According to LAK, B2 CoHf (using the CoIn cell parameters) has an electronic density of states near the Fermi level (within about 0.2 eV) of 0.297 states/eV per atom, a mean carrier speed at the Fermi energy of 6.263 10⁵ m/s, a spin polarization P close to the Fermi level of 75.87 % and a maximum local spin moment of 1.630 μB. According to DFT-r2SCAN, Ga6AlN7 (space group R3m) has a CBM effective mass of 0.19 m₀. At the MACE-MPA-0 (machine-learned potential) level, orthorhombic AgAlSc (space group Amm2) shows a highest Γ-point phonon frequency of the simulation cell of 293.5 1/cm. According to DFT-r2SCAN, rhombohedral AsBiLu2 (space group R-3m) (using the La2AsBi cell parameters) has a mean nearest-neighbour (NN) spacing of 3.170 Å and a mean bond length between the Lu site and its 6 nearest neighbours of 3.216 Å. At the PET-OMat-S (machine-learned potential) level, trigonal Br6CsMgSb (space group P312) (at 3 gigapascals) shows an atomic volume of 33.9 Å3/atom. At the SCAN level, anti-NiAs-type niobium nitride (+1% (11-20) biaxial strain) shows an atomic volume of 10.7 Å3/atom. Experiment gives unstrained NbN (P63/mmc) a volume of 10.55 Å³/atom (diffraction). At the MACE-MPA-0 (machine-learned potential) level, Sc3Pd2Au (space group P4/mmm) (remark: without LO-TO splitting) shows a highest Γ-point phonon frequency of 187 1/cm. At the DFT-PBEsol level, Ti2VSi3 (space group Amm2) (at 4 GPa) (remark: without LO-TO splitting) shows a highest Γ-point phonon frequency of 425 1/cm.